Computed values

compound, symmetry, system, theory, remark, volume per atom [Å3/atom], observed
In₄SeS₃, Pm, -, GGA-PBEsol, -, 23.8, -
InTe, P63/mmc, -, LDA, -, 34.5, InTe (Fm-3m): volume 29.22 Å³/atom (diffraction)
SrPbZrRuO₆, I4̄, -, GGA-PBEsol, -, 12.9, -
LaTiSi₂, Pmn2₁, -, PET-OMAD-S (machine-learned potential), -, 19.0, -
TiMoTe₄, P6̄m2, -3% biaxial strain in the (0001) plane, rev-vdW-DF2, -, 25.5, -
Cu₂ScGaO₄, P3̄m1, -, GGA-PBE, -, 12.2, -
cubic perovskite BaMoO₃, Pm3̄m, +3% biaxial strain in the (110) plane, r²SCAN, -, 13.7, -
KNaNiF₄, I4mm, +2% uniaxial strain along [110], GGA-PBEsol, -, 13.9, -
Ni3In2Sb2, C2/m, -, GGA-PBEsol, -, 17.7, -
Ba₄Ti₂PtO₁₀, Cmce, +3% uniaxial strain along [010], GGA-PBEsol, -, 14.8, unstrained Ba4Ti2PtO10 (Cmce): volume 14.81 Å³/atom (diffraction)
silica, C2/c, +1.6% biaxial strain in the (010) plane, AM05, -, 16.4, unstrained SiO2 (C2/c): volume 17.22 Å³/atom (diffraction)
WSeTe, P6̄m2, -, PET-OMat-S+D3(BJ) (machine-learned potential), -, 22.1, -
MgZnO₂, P3m1, -, PET-OMAD-S (machine-learned potential), -, 11.9, -
SnGe, F222, -, r²SCAN, -, 23.2, -
Pb₂TiHfO₆, P4/mmm, at 8 GPa, PET-MAD-S 1.6 (machine-learned potential), -, 12.6, -
CoPtNi₂Si₄, Pm, +0.8% uniaxial strain along [100], GGA-PBEsol, -, 12.6, -
Rb₂Pd₃Se₄, Fddd, -1.5% biaxial strain in the (001) plane, MACE-MPA-0+D3(BJ) (machine-learned potential), -, 25.6, -
B20 CoSi, P213, at 12 GPa, r²SCAN, -, 10.1, -
Rb₂AuGaH₆, Fm3̄m, -, PET-MAD-S 1.6 (machine-learned potential), -, 12.6, -
BiGeSbTe₄, I4̄m2, -, PET-OMAD-S (machine-learned potential), -, 31.6, -
InGa3As4, Amm2, -, r²SCAN, -, 24.2, -
InGa2N3, P63mc, +3% uniaxial strain along [11-20], GFN1-xTB (tight binding), -, 14.5, -
Be₂Hg₃Zn₃S₈, P3m1, -, GGA-PBE, -, 21.0, -
VSnS4, Cmmm, -, GGA-PBEsol, -, 20.2, -
aluminum antimonide, F4̄3m, -, r2SCAN+D3(BJ), -, 29.0, volume 28.86 Å³/atom (diffraction)
Nb5C2N3, C2/m, -, GGA-PBEsol, -, 10.7, -
Pb3ZrTi2O9, Pm, +1.6% biaxial strain in the (010) plane, SevenNet-l3i5+D3(BJ) (machine-learned potential), -, 13.8, -
Si₈C₅Ge₃, Pm, at 5 GPa, SevenNet-l3i5 (machine-learned potential), -, 13.4, -
HfSn3O8, Cmmm, -, PET-OMAD-S+D3(BJ) (machine-learned potential), -, 12.1, -
Y₆ScInN₈, C2/m, -, PET-MAD-S 1.6 (machine-learned potential), -, 14.0, -
MnP-type nickel monosilicide, -, -, GFN1-xTB (tight binding), doubtful: it relaxed to a cell whose proportions differ from the given one's by over 8%, 13.9, volume 12.10 Å³/atom (diffraction)
Mn₃Co₃Ni₂N₂, P4mm, -, PET-OMat-S (machine-learned potential), -, 10.7, -